Calculated properties

Compound  Symmetry  experiment  Functional  Remark  Result
alpha-ThC2  C2/c  a = 6.691, b = 4.231, c = 6.744 Å (monoclinic C2/c, powder, on the paper's own axes)  vdW-DF3-opt2  -  unit-cell edge length a 6.702 Å; b-axis lattice constant 4.239 Å; c-axis length 6.684 Å; angle between the a and c axes 103.89 degrees
L12 FePd3  -  a = 3.849 Å  HSE06  -  unit-cell edge length a 3.869 Å
Cs2HgSn3S8  P2_12_12_1  a = 7.667, b = 12.341, c = 17.901 Å (293 K, diffraction, on the paper's own axes)  GGA-PBEsol  -  unit-cell edge length a 7.678 Å; b-axis lattice constant 12.338 Å; c-axis length 17.948 Å
α-NbO2  I41/a  a = 13.71, c = 5.985 Å (diffraction)  revTPSS  -  unit-cell edge length a 13.732 Å; c-axis length 6.018 Å
MnSn2  I4/mcm  a = 6.66 Å (tI12)  r2SCAN0  -  unit-cell edge length a 6.957 Å; c-axis length 5.531 Å
BaHo2ZnO5  Pnma  a = 12.348, b = 5.715, c = 7.074 Å (diffraction, on the paper's own axes)  HSE06  -  unit-cell edge length a 12.265 Å; b-axis lattice constant 5.675 Å; c-axis length 7.042 Å
α-PdSn2  -  a = 6.492, c = 24.363 Å (tetragonal, powder XRD)  RPBE  -  unit-cell edge length a 6.652 Å; c-axis length 25.072 Å
NiAs-type PtPb  -  a = 4.26, c = 5.47 Å (B8_1)  r2SCAN-L  -  unit-cell edge length a 4.378 Å; c-axis length 5.562 Å
CdI2-type GeI2  -  a = 4.251, c = 6.828 Å (X-ray powder diffraction)  vdW-DF3-opt2  -  unit-cell edge length a 4.228 Å; c-axis length 6.829 Å
sulvanite Cu3VS4  P-43m  a = 5.398 Å (cubic)  r2SCAN-L  -  unit-cell edge length a 5.395 Å
La4Ni3O10  Cmce  a = 5.413, b = 27.96, c = 5.462 Å (diffraction, on the paper's own axes)  GGA-PBE  -  unit-cell edge length a 5.412 Å; b-axis lattice constant 28.109 Å; c-axis length 5.534 Å
Pb7Bi4Se13  C2/m  a = 13.991, b = 4.262, c = 23.432 Å (300 K, on the paper's own axes)  MS2  -  unit-cell edge length a 14.052 Å; b-axis lattice constant 4.215 Å; c-axis length 23.658 Å; angle between the a and c axes 96.74 degrees
AlBr3  P2_1/c  -  r2SCAN0  -  unit-cell edge length a 7.579 Å; b-axis lattice constant 7.220 Å; c-axis length 10.447 Å; angle between the a and c axes 96.99 degrees
perovskite KCuF3  I4/mcm  a = 5.855, c = 7.852 Å (tetragonal distorted perovskite, X-ray diffraction)  HSEsol  -  unit-cell edge length a 5.827 Å; c-axis length 7.744 Å
AlB2-type MnB2  -  a = 3.007, c = 3.037 Å (AlB2 type)  r2SCAN+rVV10  -  unit-cell edge length a 3.002 Å; c-axis length 3.008 Å
BaNd2Ti3O10  P2_1/m  -  GGA-PBEsol  it relaxed far from the starting structure  unit-cell edge length a 7.663 Å; b-axis lattice constant 7.583 Å; c-axis length 14.347 Å; angle between the a and c axes 97.62 degrees